Simulation summary

[HSEsol] Mg3Cd3SeTe5 (P3m1, trigonal): theoretical largest energy gap near the Fermi level = 1.456 eV, theoretical highest occupied to lowest unoccupied eigenvalue gap = 1.456 eV
[PBE+D3(BJ)] titanium sulfide (TiS2) (P-3m1, trigonal), two-dimensional crystal, 3 layers: energy of cleavage = 0.56 J m⁻²
[MACE-MPA-0+D3(BJ) (machine-learned potential)] tetragonal ZrO2(100) surface, 7.2 Å film: γ_surf = 1.22 J m⁻²; vs observed: ZrO2 (tetragonal, P42/nmc): mean surface energy = 0.9 J/m² (powder, nanostructure, surface enthalpy, nanocrystalline, area from XRD crystallite size, oxide melt solution calorimetry)
[r2SCAN meta-GGA] ordered W0.5Mo0.5N (P63/mmc, hexagonal), zirconium at the tungsten position, 1 in 8: N(E) within ~0.4 eV of E_F = 0.382 states/eV per atom
[PET-OMAD-S (machine-learned potential)] ordered AlAs0.5Sb0.5 (P3m1, trigonal): frequency of the lowest Γ-point optical mode (negative values denote imaginary frequencies) = 56.02 cm-1
[DFT-LDA] PtPd2NiSi4 (P4mm), Sb substituting for Si (next to 4 Ni, 1 Pd, 1 Pt and 4 Si), under -2.4% of biaxial strain in the (001) plane, 12.5% Sb: N(E) within ~0.4 eV of E_F = 0.296 states/eV per atom
[vdW-DF-cx] wolframite-type ZnWO4(010) surface, 5.8 Å film: ionization potential = 7.39 eV
[SevenNet-0 (machine-learned potential)] In2ScGaAl4O12 (P1): bulk modulus B_0 = 145 GPa
[r2SCAN+SOC] Sn4Si4C5Ge3 (Pm, monoclinic) (remark: doubtful: it includes the strain energy of another functional's geometry): ΔH_f = 0.47 eV atom⁻¹
[PW91] calcium tin oxide (Ca2SnO4) (Pbam, orthorhombic): theoretical minimum direct energy gap = 2.999 eV; vs observed: band gap = 5.05 eV
[PBE+D3(BJ)] Sb2SeSI2 (Pmc21): excess enthalpy over a mechanical mixture of Pnma SbSeI and Pnma SbSI = 4.109 meV atom⁻¹
[GGA-PBE] CeB2C2 (P4/mbm, tetragonal): atomic volume = 10.9 Å³/atom; vs observed: volume = 11.19 Å³/atom (diffraction)